Computed values

Q: What does DFT (r2SCAN) give for Rb2NiIO6 (space group C2/m)?
A: The atomic volume is 16.7 Å3/atom.

Q: What does DFT (r2SCAN) give for Rb2Th(AsO4)2 (space group P2_1/c)?
A: The atomic volume is 16.1 Å3/atom.
Measurements on it find a volume of 15.96 Å³/atom (293 K, diffraction).

Q: What does DFT (r2SCAN) give for Mg2Al3 (space group R-3m)?
A: The atomic volume is 18.4 Å3/atom.

Q: What does DFT (r2SCAN) give for CaMg4Si2 (space group P4_2/mnm)?
A: The atomic volume is 21.6 Å3/atom.